Computed values

Au3Pd2In (space group P-6m2) by HSEsol -> electronic DOS in a window of about ±0.2 eV centered on the Fermi energy 0.271 states/eV per atom
Cd2Hg4STe5 (space group P3m1) by Stillinger-Weber (force field) (remark: without LO-TO splitting) -> highest phonon wavenumber at q = 0 (without LO–TO splitting) 310 cm^-1
CdMgO₂ (space group P4/mmm, No. 123) by GGA-PBEsol -> V/N 11.6 Å^3/atom
hafnium digermanide (space group Fddd, No. 70) by GAM -> V/N 17.1 Å^3/atom [observed: HfGe2 (Cmcm): volume = 18.03 Å³/atom (diffraction)]
Mg₂CdZnTe₄ (space group I4̄2m, No. 121) by r²SCAN (remark: doubtful) -> κ_L along the c axis at 300 K 6.249 W/m-K
FeZnSn₂O₆ (space group R3, No. 146) by r²SCAN -> formation energy from the elements -1.62 eV atom⁻¹
AlCoRhNi (space group Pmmm, No. 47) by r²SCAN -> calculated E_gap 0.00 eV
NaY2AgSe4 (space group P2/m) by TASK (remark: doubtful) -> effective mass of electrons 0.60 m_e
MnC₂N₂SeS (space group Cm, No. 8) by r2SCAN+rVV10 (remark: not the ground state) -> formation energy from the elements -0.06 eV atom⁻¹
Ni₃In (space group Pm3̄m, No. 221), -2.4% uniaxial strain along [001] by AM05 -> electronic DOS in a window of about ±0.2 eV centered on the Fermi energy 1.085 states/eV per atom, average Fermi velocity 2.237 10⁵ m/s, spin polarization P close to the Fermi level -45.38 %, largest atomic spin magnetic moment 0.258 Bohr magnetons
L12 CrPt3 (space group Pm-3m), +0.75% biaxial strain in the (001) plane by r²SCAN -> min. optical phonon freq. at Γ (imag. as negative) 115.4 cm^-1
ZrTi2AgN (space group P4/mmm) by r2SCAN+D3(BJ)+SOC -> formation energy from the elements -0.87 eV atom⁻¹
Al₃PSb₂ (space group Imm2, No. 44), +1.5% biaxial strain in the (001) plane by HSE -> calculated E_gap 1.47 eV
ZrTiZn (space group P4/nmm, No. 129) by GGA-PBEsol (remark: without LO-TO splitting) -> highest phonon wavenumber at q = 0 (without LO–TO splitting) 280 cm^-1
Cd₃ZnS₄ (space group I4̄2m, No. 121) by HSE -> calculated E_gap 2.30 eV
Sr₂FeCuO₆ (space group R3̄, No. 148), on the lattice of Sr2FeAuO6 by r²SCAN -> calculated E_gap 0.00 eV
W₅Pt (space group Cmmm, No. 65) by GGA-PBEsol -> crystal density 19.75 g/cc, mean distance to the closest neighbouring atom 2.705 Å, cell length a 4.331 Å, unit cell dimension b 13.02 Å, c-axis lattice parameter 3.323 Å, average first-shell bond length around the W site 2.889 Å
In₃Al₃As₂Sb₄ (space group P3m1, No. 156), on the lattice of In3Al3P2Sb4 by r2SCAN+SOC -> calculated E_gap 0.00 eV
aluminium tetraoxycarbide (space group Cmc2₁, No. 36), +1.5% uniaxial strain along [001] by GGA-PBEsol (remark: without LO-TO splitting) -> highest phonon wavenumber at q = 0 (without LO–TO splitting) 888 cm^-1
Fr2Ga2As2O (space group C2/m) by r2SCAN+D3(BJ) (remark: doubtful) -> ⟨ε_∞⟩ 6.584, directionally averaged long-wavelength refractive index 2.566
NaGaO2 (space group R3m) by HSE -> calculated lowest direct band-gap energy E_dir 4.966 eV
Cd2GeSiBi4 (space group I-4), at 3 GPa by r²SCAN (remark: without LO-TO splitting) -> highest phonon wavenumber at q = 0 (without LO–TO splitting) 313 cm^-1
SrCaPt₂Ga (space group Imm2, No. 44) by HSE -> V/N 22.7 Å^3/atom
Sr₄MgO₅ (space group I4/mmm, No. 139) by MGGAC -> hole effective mass (harmonic mean over directions) 1.151 m_e